crystal, symmetry, measured, method, volume per atom [Å^3/atom]
cubic Zr3Zn3O, Fd-3m, -, DFT (r2SCAN), 15.7
orthorhombic Ca2CuAl2, Immm, -, DFT (r2SCAN), 23.0
orthorhombic ZrFe3Si2, Pmmn, -, DFT (r2SCAN), 13.7
Ba5Ga2Bi, I4/mcm, -, DFT (r2SCAN), 41.5
orthorhombic NaAl5Ti2O12, Pbam, volume = 10.28 Å³/atom (diffraction), hybrid DFT (HSE06), 10.1
Ba3In2N4, Pnna, -, hybrid DFT (HSE06), 20.4
orthorhombic Tb3Ni2Ga9, Immm, -, DFT (r2SCAN), 17.4
γ-Nb4N3, -, -, DFT-PBEsol, 11.7